DFT results

## MoN (P6₃/mmc, #194)
PET-OMAD-S (machine-learned potential) results
volume: 9.8 Å³/atom
lab value: MoN (P63mc): volume = 10.01 Å³/atom (diffraction)

## Zr₂NbCN₂ (Cm, #8), Cm-ordered, unlike-pair fraction 56%
MACE-MPA-0 (machine-learned potential) results
volume: 12.9 Å³/atom

## TiSi₂O₆ (C2, #5), [010] axis strained uniaxially by +2%
MACE-MPA-0 (machine-learned potential) results
volume: 15.5 Å³/atom

## Ca₃CdF₈ (Pm3̄m, #221)
PET-MAD-S 1.6 (machine-learned potential) results
volume: 13.4 Å³/atom

## In4NAs3 (R3m)
PET-OMAD-S (machine-learned potential) results
volume: 24.8 Å³/atom

## Sr₂MnCrO₆ (P4/mmm, #123)
PET-OMat-S (machine-learned potential) results
volume: 11.6 Å³/atom

## Pb₂NbSnO₆ (P4/mmm, #123)
DFT-PBEsol results
volume: 13.5 Å³/atom

## half-Heusler YNiBi, -3% (001) biaxial strain
PET-OMAD-S (machine-learned potential) results
volume: 20.8 Å³/atom

## ReSTe (P6̄m2, #187)
PBE+D3(BJ) results
volume: 20.1 Å³/atom
lab value: ReSTe (F-43m): volume = 21.19 Å³/atom (diffraction)

## perovskite KMgF₃ (Pm3̄m, #221)
SevenNet-l3i5 (machine-learned potential) results
volume: 13.3 Å³/atom
lab value: volume = 12.67 Å³/atom (diffraction)

## HfCr₂Ni₉ (I4/mmm, #139)
DFT-PBE results
volume: 11.7 Å³/atom

## TiNbMoSi₆ (P2, #3)
PET-OMAD-S (machine-learned potential) results
volume: 13.8 Å³/atom

## ordered Sc₀.₈₇₅Al₀.₁₂₅N (C2/m, #12), [010] axis strained uniaxially by +1%
MACE-MPA-0 (machine-learned potential) results
volume: 11.2 Å³/atom

## YAlO₃ (I4/mcm, #140), under 2 GPa
WC results
volume: 10.0 Å³/atom
lab value: YAlO3 (P63/mmc) at ambient pressure: volume = 12.34 Å³/atom (diffraction)

## PtNiSi2 (Pmc21), at 10 GPa
DFT-r2SCAN results
volume: 12.8 Å³/atom

## hexagonal MoTe₂, +1% (0001) biaxial strain
rev-vdW-DF2 results
volume: 25.7 Å³/atom
lab value: unstrained MoTe2 (P63/mmc): volume = 24.96 Å³/atom (diffraction)